DFT results

According to r²SCAN, Hg2MgSe4Zn [I-4] has a bulk modulus of 53 GPa.
According to r²SCAN, HfRhRuSc [F-43m] has a bulk modulus of 179 GPa.
According to r²SCAN, Mn3Pd5 [P4/mmm] has a bulk modulus of 150 GPa.
According to r2SCAN+U, MnO6PdTe [P-31c] has a bulk modulus of 130 GPa.
According to r²SCAN, CdMgSe2 [I-42d] has a bulk modulus of 50 GPa.
At the PBEsol level, OSc4 [Cmce] shows a bulk modulus of 77 GPa.
According to r²SCAN, Na5GaGe2 [P21/m] has a bulk modulus of 22 GPa.
At the r²SCAN level, CoGa3 [P4_2/mnm] shows a bulk modulus of 114 GPa.
According to r2SCAN+rVV10, Ca4STe3 [P4/mmm] has a bulk modulus of 45 GPa.
According to r²SCAN, CuO2Zr4 [Cmcm] has a bulk modulus of 172 GPa.
According to r²SCAN, corundum-type vanadium sesquioxide has a bulk modulus of 201 GPa. When V2O3 (R-3c) is measured, the bulk modulus is 173.5 GPa.
At the r²SCAN level, Be2GeN4Si [Pc] shows a bulk modulus of 222 GPa.
At the r2SCAN+rVV10 level, S5TeTi3 [P3m1] shows a bulk modulus of 39 GPa.
According to r²SCAN, AlN2Sc3 [Cmcm] has a bulk modulus of 137 GPa.
At the r²SCAN level, TaRhSi [Pnma] shows a bulk modulus of 256 GPa.
At the r2SCAN+rVV10 level, BaTh2S5 [P21/c] shows a bulk modulus of 71 GPa.
According to r²SCAN, Ca5N5P [Pbcm] has a bulk modulus of 104 GPa.
According to r²SCAN, B2CrTa2 [P4/mbm] has a bulk modulus of 296 GPa.
According to PBEsol, AlHfZn [Imma] has a bulk modulus of 126 GPa.
At the r²SCAN level, BaMg5O6 [C2/m] shows a bulk modulus of 127 GPa.
At the r²SCAN level, 1T-titanium ditelluride [P-3m1] shows a bulk modulus of 21 GPa. In the lab, it shows a bulk modulus of 28.6 GPa (1T, CdI2-type trigonal, powder, high-pressure synchrotron XRD).
According to r²SCAN, Hf3N [R-3c] has a bulk modulus of 160 GPa.
At the r2SCAN+rVV10 level, Ge8STe7 [R3m] shows a bulk modulus of 37 GPa.
According to r²SCAN, Al3Pd2Pr3Pt [P-62m] has a bulk modulus of 91 GPa.